Calculated properties

At the SevenNet-l3i5 (machine-learned potential) level, MoTiN (I4₁md) shows an energy relative to the ordered I4̄m2 structure of -30.84 meV/atom.
At the DFT-PBE level, ReNaS₄ (I4₁/amd) shows a heat of formation of -0.4 eV per atom.
At the PBE+U level, Co₂CaNa₂F₈ (R3̄m) shows a heat of formation of -2.9 eV per atom.
At the PW91 level, a free-standing 2D crystal of InBCO (remark: doubtful) shows a conduction band minimum below the vacuum level of 6.6 eV.
At the PBE+D3(BJ) level, B₂NP (Cm) (-2.4% strain applied along the [001] axis) shows a volume per atom of 9 Å³ per atom.
According to HSE06@PBE, InLiO₂ (I4₁/amd) ((100) plane strained biaxially by +3.6%, remaining dimensions unchanged) has a computed electronic band gap of 3.0 eV. In experiments on unstrained InLiO2 (tetragonal, I41/amd), the band gap is 4.0 eV (powder, UV-vis diffuse reflectance).
At the DFT-PBE level, rocksalt HgSe shows a DOS near E_F (about ±0.2 eV) of 0.509 states/eV per atom and a mean carrier speed at the Fermi energy of 6.827 10⁵ m/s.
According to non-SCC DFTB (tight binding), SiO2 (P6222) has a volume per atom of 13 Å³ per atom. Experiment gives it a volume of 13.23 Å³/atom (diffraction).